Calculated properties

Formula	Symmetry	Case	Functional	Calculated band-gap energy [eV]	measured
Nb2O5	Cmmm	-1.2% uniaxial strain along [100]	HSE06@PBE	3.45	unstrained Nb2O5 (phase not stated): band gap 3.4 eV (approximate)
WMoS2Se2	P-3m1	-	HSE	0.83	WMoS2Se2 (alloy, P63/mmc): optical gap 1.74 eV (nanostructure, UV-Vis absorbance)
Ta2NbC3	P-6m2	uniaxial [0001] strain of -2%	GGA-PBEsol	0.00	-
zinc-blende GaSb	F-43m	-	r²SCAN	0.50	band gap 0.67 eV
GaAlN2	P3m1	ε_biax = +2% in the (0001) plane	HSE06@PBE	3.41	-
Ge3N4	I-43d	-	DFT-LDA	1.94	-
Ga3AlN3As	R3m	-	GGA-PBEsol	0.00	-
bct Sn	I4/mmm	-	revPBE	0.00	Sn (α (gray tin)): band gap 0.0 eV